Calculated properties

compound, symmetry, case, theory, remark, me* [m₀], experiment
C12H4F4Cl2Se2, P-1, -1.5% uniaxial strain along [010], r2SCAN+D3(BJ)+SOC, doubtful, 2.84, -
MgZn3Se3Te, Amm2, -, HSEsol, -, 0.15, -
BaSrNb4O12, P2/m, -2.4% biaxial strain in the (100) plane, r2SCAN meta-GGA, -, 1.19, -
InAlPAs, P3m1, +3% uniaxial strain along [1-100], HSE06 hybrid DFT, -, 0.16, -
TiZr2S5Se, Cm, -, r2SCAN+rVV10, doubtful, 0.67, -
GaAl4AsSb4, Imm2, at 1 GPa, TASK, doubtful, 0.20, -
SrMnWO6, P312, -, GGA-PBEsol, doubtful, 6.78, -
GaAl3P3Sb, R3m, -, GGA-PBEsol, -, 0.22, -
Ca3AsBrCl2, P4/mmm, -, r2SCAN meta-GGA, -, 0.42, -
Sr2CoAl2O6, C2/m, -, r2SCAN meta-GGA, -, 0.39, -
InAlB2N4, I-42m, -, v2-sregTM, -, 0.34, -
Ta2O5, C2/m, "-2.25% biaxial strain in the (010) plane, other dimensions held", LAK, -, 0.74, -
LiYNiSn, F-43m, -, r2SCAN meta-GGA, -, 0.71, -
Cu2HgSiS4, I-42m, -, OFR2, -, 0.14, -
B1 ZnO, -, -, TASK, -, 0.24, ZnO (P63mc): electron mass = 0.3 m_e
MgHg2Zn3Te6, Pmm2, -, DFT-LDA, -, 0.04, -
kyanite (Al2SiO5), -, -, GGA-PBEsol, -, 0.40, -
NaBaCdSb, F-43m, -, r2SCAN meta-GGA, -, 0.19, -
YVO4, I4_1/amd, +1% biaxial strain in the (100) plane, SCAN, -, 1.16, -
Na2ThSb2, P-3m1, -, HSE06 hybrid DFT, -, 0.60, -
KInBiH, P3m1, -, TASK, -, 0.06, -
H2InCl5, P1, -, GAM, -, 0.78, -
InScZnO4, R3m, "+2% biaxial strain in the (0001) plane, other dimensions held", revTPSS, -, 0.24, -
SbPS2Se2, P1, -, DFT-LDA, -, 0.28, -
Pb7SnS6Se2, P2/m, -, r2SCAN meta-GGA, doubtful, 0.16, -
r-BN, R3m, +3% shear strain between [1-100] and [11-20], SCAN, -, 0.49, -
SnZrTiSe6, Cm, -, r2SCAN+rVV10, doubtful: the gap is so narrow that the bands may be inverted, 0.56, -
Mg3MoN4, Pmn21, "+1.5% biaxial strain in the (010) plane, other dimensions held", HSE06 hybrid DFT, doubtful, 2.42, -
Cd4Se2STe, I-42m, -, GGA-PBEsol, -, 0.06, -
LuScTa2O8, P2, +0.75% biaxial strain in the (100) plane, r2SCAN meta-GGA, -, 1.81, -
Sb2O3, P2_1/m, -, r2SCAN+D3(BJ), -, 1.53, -
InAl3STe5, Cm, at 1.5 GPa, r2SCAN meta-GGA, doubtful, 0.26, -